Calculated properties

crystal	symmetry	system	experimental value	functional	remark	result
Al4PAs2Sb	Pmm2, #25	+1% uniaxial deformation along [001]	-	HSE06@PBE	-	computed smallest direct gap 1.628 eV
WTiSi2	R-3m, #166	-	-	r²SCAN	doubtful: it includes the strain energy of another functional's geometry	formation energy 0.0 eV/atom
Sb2SeTe2	-	2D slab, +3% uniaxial strain along the shortest lattice vector	-	GGA-PBE	-	electron effective mass 0.10 m_e
TiTaO4	I-4m2	-	-	GGA-PBE	-	magnetic moment 0.1 μB/atom
Re2FeCu	Pmm2	-3.6% uniaxial strain along [001]	-	GGA-PBEsol	-	computed band gap 0.0 eV
K5Sr2Bi3	I4/mmm, #139	-	-	PBE0	-	computed band gap 1.0 eV
rock-salt calcium monotelluride	Fm-3m, #225	at 0.5 GPa	-	LDA	-	electron effective mass 0.32 m_e
Al7PAs6	R3m, #160	+1.2% uniaxial deformation along [0001]	-	GGA-PBE	-	energy relative to the unstrained cell 1.261 meV/atom; uniaxial stress, positive in tension 1.478 GPa
Co3Ni4Sn4	P3m1, #156	-	-	revTPSS	-	density of states within about 0.4 eV of the Fermi level 0.925 states/eV per atom; spin polarisation near the Fermi level 0.62 %; largest spin moment on one atom 0.686 μB
HfSeTe	-	sheet, +3.6% biaxial strain in its plane	-	HSE	-	computed smallest direct gap 0.818 eV
B1 lithium chloride	-	-	optical gap = 8.6 eV (lowest absorption peak)	HSE06@PBE	-	computed smallest direct gap 7.801 eV
ordered Ge0.75Si1.25C	P3m1, #156	-	-	PET-OMat-S (machine-learned potential)	-	elastic constant C11 204.4 GPa; elastic constant C12 50.21 GPa; elastic constant C13 32.90 GPa; elastic constant C33 128.3 GPa; elastic constant C44 -89.61 GPa